{"formula": "lithium gallate (LiGaO2)", "sg": "P41212", "xc": "DFT-PBEsol", "wavenumber of the lowest-lying optical phonon at the Brillouin zone centre (negative if imaginary) [1/cm]": 84.21, "mean electronic dielectric constant ε_∞": 3.241, "directionally averaged long-wavelength refractive index": 1.800, "linear birefringence (e-ray index minus o-ray index)": -0.036, "observed": "LiGaO2 (Pna21): electronic permittivity 2.9 (along b, spectroscopic ellipsometry), refractive index 1.7578 (single crystal, at 660 nm, middle principal value)"}
{"formula": "GaAl5N3As3", "sg": "P3m1", "xc": "PET-OMat-S (machine-learned potential)", "wavenumber of the lowest-lying optical phonon at the Brillouin zone centre (negative if imaginary) [1/cm]": 50.04}